Simulation summary

At the r2SCAN meta-GGA level, monoclinic CsNaCrN2 (space group C2/m) shows a formation enthalpy of -0.5 eV/atom.

According to r2SCAN+U, monoclinic CuNiF5 (space group C2/c) has a formation enthalpy of -1.9 eV/atom.

According to r2SCAN meta-GGA, CaSn2 (space group Cmcm) has a formation enthalpy of -0.4 eV/atom.

At the r2SCAN meta-GGA level, monoclinic Pb2Th5O12 (space group C2/m) shows a formation enthalpy of -3.5 eV/atom.

According to DFT (PBE), orthorhombic ScZrPt (space group Fddd) has a formation enthalpy of -0.8 eV/atom.

According to r2SCAN+rVV10, trigonal Lu4O5Se (space group P-3m1) has a formation enthalpy of -3.6 eV/atom.

According to r2SCAN meta-GGA, orthorhombic Zr2Ir (space group Pnma) has a formation enthalpy of -0.8 eV/atom.

At the r2SCAN meta-GGA level, CaCuN (space group P42/mmc) shows a formation enthalpy of -0.7 eV/atom.

At the r2SCAN+rVV10 level, tetragonal FeCoIr2 (space group P4/mmm) shows a formation enthalpy of 0.0 eV/atom.

At the r2SCAN+U level, monoclinic Cd2VTcO6 (space group P21/c) shows a formation enthalpy of -1.8 eV/atom.

At the DFT (PBE) level, KF3 (space group Im-3) shows a formation enthalpy of -1.2 eV/atom.

According to r2SCAN meta-GGA, monoclinic PO2Cl3 (space group P21) has a formation enthalpy of -1.0 eV/atom.

According to r2SCAN meta-GGA, monoclinic NaIrSbO6 (space group P2/c) has a formation enthalpy of -1.2 eV/atom.

According to r2SCAN meta-GGA, tetragonal Hf2CN (space group P4/mmm) has a formation enthalpy of -1.6 eV/atom.

According to r2SCAN meta-GGA, orthorhombic LaNiPt4 (space group Cmmm) has a formation enthalpy of -0.8 eV/atom.

According to DFT (PBE), cubic Na3NbS4 (space group I-43m) has a formation enthalpy of -1.1 eV/atom.

At the r2SCAN+U level, LiFe5O8 (space group P4332) shows a formation enthalpy of -1.8 eV/atom.

According to DFT (PBE), monoclinic Na2ZnSnO4 (space group Pc) has a formation enthalpy of -1.6 eV/atom.

According to DFT (PBE), hexagonal CaZrO2 (space group P63/mmc) has a formation enthalpy of -2.7 eV/atom.

At the r2SCAN+rVV10 level, orthorhombic Li2RhIn (space group Pmmm) shows a formation enthalpy of -0.3 eV/atom.

At the r2SCAN+rVV10 level, cubic ordered CsSr0.5Ca0.5Cl3 (space group Fm-3m) shows a formation enthalpy of -2.7 eV/atom.

At the r2SCAN meta-GGA level, tetragonal Cu7Be4Zn3 (space group P4/mmm) shows a formation enthalpy of -0.1 eV/atom.

According to PBE+U, monoclinic Cd2Mn3O8 (space group C2/m) has a formation enthalpy of -1.7 eV/atom.

According to DFT (PBE), tetragonal BaRu4Si2B2 (space group P-4) has a formation enthalpy of -0.4 eV/atom.

According to r2SCAN+rVV10, 9R-BaMnO3 has a formation enthalpy of -2.7 eV/atom.

At the HSE06 hybrid DFT level, CuAuSnTe3 (space group Cc) shows a formation enthalpy of -0.2 eV/atom.

At the r2SCAN meta-GGA level, Lu3PdAg2Al3 (space group P-62m) shows a formation enthalpy of -0.6 eV/atom.

According to DFT (PBE), monoclinic ordered K0.5Na0.5FeO2 (space group P21) has a formation enthalpy of -1.5 eV/atom.

In the lab, MgCl2 (R-3m) shows a formation enthalpy of -641.7 kJ/mol (298 K, reviewed thermochemical data). At the vdW-DF-cx level, MgCl2 (space group Fm-3m) shows a formation enthalpy of -1.8 eV/atom.

In the lab, MgS (Fm-3m) shows a formation enthalpy of -348 kJ/mol, or -1.8 eV/atom (niningerite, 298.15 K). At the HSE06 hybrid DFT level, B1 MgS shows a formation enthalpy of -1.6 eV/atom.

At the r2SCAN meta-GGA level, monoclinic Fe2SbO6 (space group P21) shows a formation enthalpy of -1.5 eV/atom.

At the r2SCAN+rVV10 level, hexagonal Li4NbSe2Cl3 (space group P63/mmc) shows a formation enthalpy of -1.8 eV/atom.